1. rock salt InTe, Te_In^{0} defect, 32-atom host supercell: GGA-PBEsol electronic density of states near the Fermi level (within about 0.4 eV) 0.422 states/eV per atom
2. Ba4HfZrSn2O12 (space group I4/mmm): GGA-PBE ρ 6.981 g/cm^3, mean nearest-neighbour distance 2.266 angstrom, unit-cell edge length a 5.960 angstrom, c 16.72 angstrom, average distance between Zr and its 6 nearest neighbours 2.114 angstrom, average distance between Hf and its 6 nearest neighbours 2.095 angstrom
3. HfC (space group No. 194), (0001) face, 7.0 Å thick film: r2SCAN meta-GGA calculated energy band gap 0.99 eV
4. Na2ZnGeO4 (space group No. 20): SevenNet-0 (machine-learned potential) enthalpy of formation -1.75 eV atom⁻¹
5. GeSi2N4 (space group No. 6): HSE06@PBE calculated largest spacing between adjacent energy levels near the Fermi level 5.278 eV, calculated energy of the lowest unoccupied state relative to the highest occupied state 5.278 eV
6. NbS2 (space group No. 136): SevenNet-l3i5 (machine-learned potential) cell volume per atom 20.6 A^3/atom
7. Ag2PdO2 (space group No. 12), Li_Pd defect, 1-in-7 replacement: GGA-PBE energy of substitution -2.08 eV
8. CoPd (space group No. 166), (11-20) face, 7.9 Å thick film: GGA-PBEsol electronic density of states near the Fermi level (within about 0.2 eV) 1.190 states/eV per atom, maximum atom-resolved spin moment 2.066 μ_B
9. ordered Sb2Se1.5S1.5 (space group No. 12): PBE+D3(BJ) average distance between S and its 3 nearest neighbours 2.744 angstrom
10. Bi2Te2Se (space group No. 160), v_Bi^{0} defect (next to 3 Se and 3 Te), 35-atom host supercell: PBE+D3(BJ) mean outward relaxation of the nearest neighbours around the defect 0.065 angstrom, largest displacement of a host atom 0.202 angstrom
11. ordered Ga0.75In0.25N (space group No. 8), (010) face, 5.0 Å thick film: GGA-PBE valence band maximum below the vacuum level 5.41 eV
12. Hf2CN (space group No. 123): AM05 electronic density of states near the Fermi level (within about 0.4 eV) 0.219 states/eV per atom
13. Li3InCo2O6 (space group C2/m): PBE+U CBM effective mass 1.91 m_0
14. ordered W0.75Mo0.25Se2 (space group No. 187), v_Se^{0} defect (site 3 of 4), 36-atom host supercell, chemical potentials taken from the elemental phases: MACE-MPA-0 (machine-learned potential) (remark: doubtful: it includes the strain energy of another functional's geometry) formation energy 2.42 eV
15. ZrGeSb (space group No. 129), (101) face, 3.5 Å thick film: DFT-LDA electronic density of states near the Fermi level (within about 0.2 eV) 0.510 states/eV per atom
16. ordered Hf0.5Zr0.5O2 (space group No. 50), Y_Zr defect, 1-in-4 replacement: GGA-PBE total spin magnetic moment of the cell 0.979 μ_B, maximum atom-resolved spin moment 0.068 μ_B
17. LiCuS2 (space group No. 58), (100) face, 11.7 Å thick film: GGA-PBE valence band maximum below the vacuum level 6.02 eV
18. Ir3Pt (space group P63/mmc): PET-MAD-S 1.6 (machine-learned potential) enthalpy of formation 0.14 eV atom⁻¹
19. ordered ScTe0.5Se0.5 (space group No. 156), S_Te defect (site 2 of 3), 1-in-9 replacement: PBE+D3(BJ) energy of substitution -1.71 eV
20. HfTaC2 (space group No. 123), (110) face, 6.8 Å thick film: DFT-LDA work function 3.48 eV
21. Cd4Hg2S3Se3 (space group No. 1), v_Cd^{0} defect (site 4 of 4), 24-atom host supercell, chemical potentials taken from the elemental phases: SCAN (remark: doubtful: it includes the strain energy of another functional's geometry) formation energy 3.81 eV
22. orthorhombic CrVO4, (110) face, 13.8 Å thick film: GGA-PBEsol valence band maximum below the vacuum level 4.87 eV
23. β-Ag2Te: HSE06 hybrid DFT calculated energy band gap 0.00 eV; vs lab value: band gap 0.06 eV
24. TiNbCN (space group No. 160): r2SCAN meta-GGA electronic density of states near the Fermi level (within about 0.4 eV) 0.336 states/eV per atom